Calculated properties

Within DFT-PBE, Cu5NiSn2 (space group Pmm2) (+1.6% uniaxial strain along [010]) is found to have a first-shell Sn bond distance (max.) of 2.812 Å and a mean lateral strain ε_lat of -0.525 %. As measured, BaSi2 (Pnma) has a formation enthalpy of -140 kJ/mol (powder, Knudsen effusion vapour pressures). Within PBE+D3(BJ), barium disilicide (space group P6/mmm) is found to have a formation energy from the elements of -0.38 eV/atom. Zn2HfSnO6 (space group R3) (+0.8% biaxial strain in the (10-10) plane) was studied in HSE06@PBE, where its computed E_gap equals 4.21 eV. As measured, SiC (cubic, beta, F-43m) has a formation enthalpy of -65.3 kJ/mol (298.15 K). B1 silicon carbide was studied in DFT-PBE (remark: doubtful: it includes the strain energy of another functional's geometry), where its formation energy from the elements equals 0.48 eV/atom. Within DFT (r2SCAN), NbRu2Al (space group Fm-3m) (at 1.5 GPa) is found to have a density of states N(E) averaged over approximately E_F ± 0.2 eV of 0.042 states/eV per atom. Within DFT-PBEsol, a nanosheet of CdSnSe₂ (uniaxial strain of +0.75% parallel to the shortest primitive vector) is found to have a computed min. direct gap of 1.693 eV. In experiments on AlGaO3 (alloy, R-3c), the band gap is 6.45 eV (film, XPS energy-loss onset). AlGaO₃ (space group R-3) was studied in DFT-PBEsol, where its computed E_gap equals 3.69 eV. Experiment gives TaC (Fm-3m) a bulk modulus of 330 GPa. tantalum carbide (space group P-62m) was studied in PET-OMat-S (machine-learned potential), where its bulk modulus B_0 equals 260 GPa. Cd2SeTe (space group R3m) (+2% biaxial strain in the (0001) plane, other dimensions held) was studied in revPBE+D3(BJ), where its strain energy per atom equals 7.993 meV atom⁻¹ and its average in-plane normal stress (+ tensile, − compressive) equals 1.942 GPa. VNb2TaC4 (space group R3m) was studied in MACE-MPA-0 (machine-learned potential), where its cell volume per atom equals 10.8 Å³/atom. Mo₄Cr₂NbHf (space group P4/mmm) (uniaxially strained by +2% along [001]) was studied in DFT (r2SCAN), where its lattice parameter along the a axis equals 4.399 Å, its c lattice constant equals 6.390 Å, its density ρ equals 10.19 g cm⁻³, its mean nearest-neighbour (NN) spacing equals 2.709 Å, its minimum first-shell coordination distance d_min of Nb equals 2.699 Å and its first-shell Nb bond distance (max.) equals 2.699 Å. eta-Sn₄Au (space group Ccce) was studied in DFT (r2SCAN), where its density of states N(E) averaged over approximately E_F ± 0.2 eV equals 0.394 states/eV per atom. CaHgF3 (space group R3c) was studied in BLYP, where its density of states N(E) averaged over approximately E_F ± 0.2 eV equals 0.444 states/eV per atom. GaIn₃N₃As (space group P3m1) ((11-20) plane strained biaxially by -1%) was studied in GFN1-xTB (tight binding), where its strain energy per atom equals 1.377 meV atom⁻¹ and its average in-plane normal stress (+ tensile, − compressive) equals -1.234 GPa. In the lab, Au (Fm-3m) shows a volume of 16.88 Å³/atom (293 K, diffraction). face-centered cubic gold was studied in DFT-PBE, where its cell volume per atom equals 18.2 Å³/atom. In₇Ag₄Sb (space group R3m) was studied in WC (remark: doubtful: it includes the strain energy of another functional's geometry), where its formation energy from the elements equals -0.01 eV/atom. ZrRbCsCl₆ (space group F-43m) (uniaxially strained by -0.8% along [110]) was studied in PET-OMAD-S (machine-learned potential), where its cell volume per atom equals 29.7 Å³/atom. Within DFT-PBE, Sn₂ZrPb₃O₉ (space group Amm2) is found to have a formation energy from the elements of -1.67 eV/atom. Within DFT-PBEsol, a nanosheet of ordered TiS₁.₅Se₀.₅ (at the lattice parameters of Hf₂S₃Se) (remark: doubtful: the cells may differ in a second way, such as a distortion that only some of them made, so their differences needn't come from the stated change) is found to have a conduction band minimum below the vacuum level of 5.54 eV. Measurements on La (Fm-3m) find a C11 of 34.5 GPa (fcc, single crystal, 298 K, metastable fcc phase), a C12 of 20.4 GPa (fcc, single crystal, 298 K, metastable fcc phase) and a C44 of 18 GPa (fcc). β-lanthanum was studied in CHGNet 0.3.0 (machine-learned potential), where its elastic stiffness c11 equals 17.50 GPa, its elastic stiffness c12 equals 21.08 GPa and its elastic stiffness c44 equals 9.96 GPa. Experimentally, unstrained RbLaS2 (R-3m) has a volume of 30.54 Å³/atom (293 K, diffraction). RbLaS2 (space group R-3m) (+1.6% uniaxial strain along [0001]) was studied in MACE-MPA-0+D3(BJ) (machine-learned potential), where its cell volume per atom equals 30.3 Å³/atom. ordered Ga₀.₅Al₀.₅N (space group R3m) was studied in DFT-PBEsol, where its formation energy from the elements equals -0.30 eV/atom. Within DFT-PBEsol, SnCr₃O₈ (space group C2/m) (at 9 GPa) is found to have a lattice parameter along the a axis of 8.719 Å, a b-axis length of 5.929 Å, a c lattice constant of 4.481 Å, a density ρ of 5.774 g cm⁻³, a mean nearest-neighbour (NN) spacing of 1.877 Å and a minimum first-shell coordination distance d_min of Sn of 2.001 Å. Within DFT-PBEsol, TiVGe2 (space group Pmm2) (remark: doubtful: it includes the strain energy of another functional's geometry) is found to have a formation energy from the elements of -0.37 eV/atom. Within DFT-PBE, beta-quartz silica (+1.5% strain along the [1-100] axis, no transverse cell relaxation) (remark: doubtful) is found to have a hole effective mass (harmonic mean over directions) of 3.069 m_0. Within SevenNet-l3i5+D3(BJ) (machine-learned potential), MgZnO2 (space group P-6m2) (-0.75% biaxial strain in the (10-10) plane) is found to have a cell volume per atom of 11.3 Å³/atom. orthorhombic cesium lead bromide ((001) plane strained biaxially by +1.2%) was studied in PBE0, where its computed E_gap equals 4.37 eV. lanthanum oxyselenide (space group P-3m1) ((0001) plane strained biaxially by -2%) was studied in DFT-PBE, where its computed E_gap equals 2.30 eV. γ-cesium lead iodide was studied in DFT (LDA), where its computed E_gap equals 2.35 eV. CaNa₂OF₂ (space group P4/mmm) ((001) plane strained biaxially by -0.5%) was studied in DFT-PBE, where its strain energy per atom equals 0.245 meV atom⁻¹ and its average in-plane normal stress (+ tensile, − compressive) equals -0.477 GPa. Ti₄CN₃ (space group Cmmm) (+1.6% strain along the [001] axis, no transverse cell relaxation) was studied in MACE-MPA-0 (machine-learned potential), where its strain energy per atom equals 3.946 meV atom⁻¹ and its applied uniaxial stress (σ > 0 for tension) equals 8.074 GPa. Zn₃Mn (space group Pm-3m) was studied in DFT-PBE (remark: not the ground state), where its magnetic moment per atom equals 0.66 Bohr magnetons per atom.